{"compound": "cubic zinc aluminum telluride", "space_group": "Fd-3m, #227", "method": "DFT-LDA", "atomic volume [A^3/atom]": 26.1}
{"compound": "tetragonal Cu2NiIn", "space_group": "P4/mmm, #123", "method": "MACE-MPA-0 (machine-learned potential)", "atomic volume [A^3/atom]": 13.9}
{"compound": "trigonal corrosive sublimate", "space_group": "P3m1, #156", "method": "rVV10", "atomic volume [A^3/atom]": 26.0, "observed": "HgCl2 (Pnma): volume 27.37 Å³/atom (diffraction)"}
{"compound": "trigonal Na2ThBr6", "space_group": "P-31m, #162", "method": "HSE06+D3(BJ)", "atomic volume [A^3/atom]": 31.4}
{"compound": "tetragonal ordered Sr0.5Ca0.5O", "space_group": "I4_1/amd, #141", "system": "under uniaxial strain of +1.5% in the [110] direction", "method": "r2SCAN+D3(BJ)-ATM", "atomic volume [A^3/atom]": 15.5}
{"compound": "trigonal Pb2MgSe3", "space_group": "P-3m1, #164", "method": "DFT (PBEsol)", "atomic volume [A^3/atom]": 25.7}
{"compound": "rhombohedral ordered Mg0.8Zn0.2O", "space_group": "R-3m, #166", "method": "DFT (PBEsol)", "atomic volume [A^3/atom]": 9.4}
{"compound": "tetragonal oxygen difluoride", "space_group": "I4_1/amd, #141", "system": "at p = 1 GPa", "method": "r2SCAN+D3(BJ)", "atomic volume [A^3/atom]": 14.6}
{"compound": "monoclinic Si2S3O", "space_group": "C2, #5", "method": "DFT (r2SCAN)", "atomic volume [A^3/atom]": 20.6}
{"compound": "tetragonal CaTi2Ir2", "space_group": "I4/mmm, #139", "system": "at p = 7.5 GPa", "method": "DFT (r2SCAN)", "atomic volume [A^3/atom]": 18.4}
{"compound": "orthorhombic Cd3SSeTe", "space_group": "Imm2, #44", "method": "DFT-LDA", "atomic volume [A^3/atom]": 28.0}
{"compound": "Ba3Hf2SnO9", "space_group": "P-3m1", "method": "DFT (PBEsol)", "atomic volume [A^3/atom]": 14.2}
{"compound": "tetragonal IrPt", "space_group": "P4/mmm, #123", "method": "r2SCAN+rVV10", "atomic volume [A^3/atom]": 14.6}
{"compound": "Ca3WO6", "space_group": "C2/m", "method": "OFR2", "atomic volume [A^3/atom]": 13.0, "observed": "Ca3WO6 (P21/c): volume 12.91 Å³/atom (diffraction)"}
{"compound": "3R-NbSe2", "space_group": "R3m", "method": "r2SCAN+D3(BJ)", "atomic volume [A^3/atom]": 22.0, "observed": "volume 21.62 Å³/atom (diffraction)"}
{"compound": "tetragonal RhIr2Al3", "space_group": "P4/mmm, #123", "method": "PET-OMat-S (machine-learned potential)", "atomic volume [A^3/atom]": 13.6}
{"compound": "orthorhombic Au2Al", "space_group": "Cmc2_1, #36", "method": "DFT-LDA", "remark": "doubtful: it relaxed to a cell whose proportions differ from the given one's by over 8%", "atomic volume [A^3/atom]": 16.5}
{"compound": "Ti2AgAl3", "space_group": "Cmmm", "system": "-1.5% biaxial strain in the (010) plane", "method": "DFT (PBEsol)", "atomic volume [A^3/atom]": 15.5}
{"compound": "tetragonal TaCu3", "space_group": "P4/mmm, #123", "method": "DFT-LDA", "atomic volume [A^3/atom]": 12.5}
{"compound": "TiAl3-type Pd3In", "space_group": "I4/mmm, #139", "method": "DFT (PBEsol)", "atomic volume [A^3/atom]": 15.6}
{"compound": "hexagonal CsZnAs", "space_group": "P6_3/mmc, #194", "method": "DFT (r2SCAN)", "atomic volume [A^3/atom]": 30.8}
{"compound": "tetragonal RuAl2", "space_group": "I4/mmm, #139", "method": "PET-OMAD-S (machine-learned potential)", "atomic volume [A^3/atom]": 13.7}
{"compound": "LiYTe2", "space_group": "P4/mmm", "method": "vdW-DF-cx", "atomic volume [A^3/atom]": 27.8}
{"compound": "monoclinic MgGa2GeN4", "space_group": "Pm, #6", "method": "SevenNet-0 (machine-learned potential)", "atomic volume [A^3/atom]": 11.9}
{"compound": "trigonal Cs2NaTa3O9", "space_group": "P-3m1, #164", "method": "DFT (r2SCAN)", "atomic volume [A^3/atom]": 13.4}
{"compound": "Sr2NiCuSb2", "space_group": "P-6m2", "system": "+2.4% biaxial strain in the (0001) plane", "method": "DFT (r2SCAN)", "atomic volume [A^3/atom]": 26.5}
{"compound": "hexagonal Ta4Cr3", "space_group": "P6/mmm, #191", "method": "DFT (PBEsol)", "atomic volume [A^3/atom]": 15.1}
{"compound": "tetragonal PbMg4SeTe4", "space_group": "I4/mmm, #139", "method": "hybrid DFT (HSE06)", "atomic volume [A^3/atom]": 26.8}
{"compound": "BTe", "space_group": "R3m", "method": "DFT-LDA", "atomic volume [A^3/atom]": 20.0}
{"compound": "hexagonal ordered Si0.5Sn0.5", "space_group": "P6_3mc, #186", "system": "at p = 1 GPa", "method": "GFN1-xTB (tight binding)", "atomic volume [A^3/atom]": 27.1}
{"compound": "orthorhombic AgSc2In", "space_group": "Pmmm, #47", "method": "MS-B86bl", "atomic volume [A^3/atom]": 21.5}
{"compound": "tetragonal dinickel boride", "space_group": "I4/mcm, #140", "system": "under uniaxial strain of +1.2% in the [001] direction", "method": "DFT (r2SCAN)", "atomic volume [A^3/atom]": 8.6, "observed": "unstrained Ni2B (I4/mcm): volume 8.82 Å³/atom (diffraction)"}